Pd2Tl3 [No. 164], under biaxial strain of -2.4% in the (10-10) plane by PBEsol → atomic volume 21.2 A^3/atom
Zn2SiO4-III, shear strain of +4.5% between the [001] and [010] directions by PBEsol → total energy per atom referenced to zero strain 3.175 meV/atom, τ 1.826 GPa
AuAlF6 [No. 148] by r2SCAN (remark: doubtful: a missing or small moment may come from starting with too little spin, or none) → lowest ω_opt(Γ) (< 0 if imaginary) -309.1 cm⁻¹
KCuSe [No. 194] by HSE12 → atomic volume 24.6 A^3/atom; vs lab value: volume 24.06 Å³/atom (diffraction)
CsCdGaCl6 [No. 149] by MACE-MPA-0+D3(BJ) (machine-learned potential) → K0 18 GPa
AlIn5SbAs5 [P1] by HSE06 → formation energy per atom -0.20 eV atom⁻¹
Mg3Pt2In [No. 123] by MACE-MPA-0 (machine-learned potential) → formation energy per atom -0.62 eV atom⁻¹
V2Ga [No. 139] by r2SCAN → volumetric mass density 6.938 g/cm3, mean distance to the closest neighbouring atom 2.567 Å, unit-cell parameter a 3.123 Å, c 8.426 Å, average nearest-neighbor distance at the 14-coordinate Ga site 2.806 Å
ZrNi2P2 [No. 139], under biaxial strain of +1% in the (100) plane by r2SCAN → c 9.553 Å, volumetric mass density 6.883 g/cm3, mean distance to the closest neighbouring atom 2.349 Å, minimum first-shell coordination distance d_min of Ni 2.224 Å, maximum distance from Ni to its first-shell neighbors 2.243 Å, out-of-plane strain normal to (100) -0.753 %
Hg3MgSeTe3 [Pmm2] by PET-MAD-S 1.6+D3(BJ) (machine-learned potential) → atomic volume 33.0 A^3/atom
TiNiZnIn [No. 216] by BEEF-vdW → formation energy per atom -0.17 eV atom⁻¹
In2GaAlSb4 [No. 38] by r²SCAN+D4 (remark: doubtful: the gap is so narrow that the bands may be inverted) → hole conductivity effective mass (directional harmonic mean) 0.058 mₑ
Cs2AgBiBr6 [No. 225], under biaxial strain of +1% in the (001) plane by PET-OMat-S (machine-learned potential) → total energy per atom referenced to zero strain 0.548 meV/atom, direction-averaged in-plane stress σip (positive for tension) 0.249 GPa
Y2TeSe3 [No. 115] by SevenNet-0 (machine-learned potential) → arithmetic mean of the Voigt and Reuss shear moduli 17.06 GPa, VRH Young's modulus 47.74 GPa, c11 113.9 GPa, c12 90.41 GPa, c13 49.47 GPa, c33 112.9 GPa
TiSiC2 [R3m], +1% uniaxial strain along [0001] by rSCAN → theoretical direct band gap 1.609 eV
Ga3AlBAs5 [No. 160] by PET-MAD-S 1.6 (machine-learned potential) → arithmetic mean of the Voigt and Reuss shear moduli 48.02 GPa, VRH Young's modulus 118.2 GPa, c11 137.7 GPa, c12 41.58 GPa, c13 33.28 GPa, c33 169.6 GPa
Ga3BP4 [R3m] by PBEsol → transverse wave speed cT in a polycrystalline solid 3.881 km s⁻¹, Debye temperature from elastic wave velocities 489.6 K
ZnGa2ZrN4 [No. 82] by PBEsol → theoretical direct band gap 2.776 eV
AgCuAl2S4 [I-4] by PET-OMAD-S (machine-learned potential) (remark: without LO-TO splitting) → highest optical phonon frequency at Γ 442 cm⁻¹
Mg2Mn2SeTe3 [No. 115] by PET-OMat-S (machine-learned potential) (remark: not the ground state) → c44 15.67 GPa, Voigt-Reuss-Hill Poisson ratio ν_VRH 0.370, polycrystalline longitudinal sound velocity 3.613 km s⁻¹, transverse wave speed cT in a polycrystalline solid 1.641 km s⁻¹, Debye temperature from elastic wave velocities 174.2 K
B2 TiRu by HSE06 → mean density of states in a window of roughly ±0.2 eV centred on EF 0.149 states/eV per atom
MoO3 [No. 113] by r²SCAN+rVV10 → atomic volume 14.0 A^3/atom; vs lab value: MoO3 (Pnma): volume 12.69 Å³/atom (diffraction)
zinc-blende MgTe by LDA → theoretical energy gap 2.19 eV; vs lab value: band gap 3.5 eV (quoted in the Experimental column of Table 1)
SnSe [No. 42], under 3 GPa by vdW-DF3-opt2 → mean density of states in a window of roughly ±0.2 eV centred on EF 0.201 states/eV per atom, Fermi velocity averaged over the Fermi surface 5.298 10⁵ m/s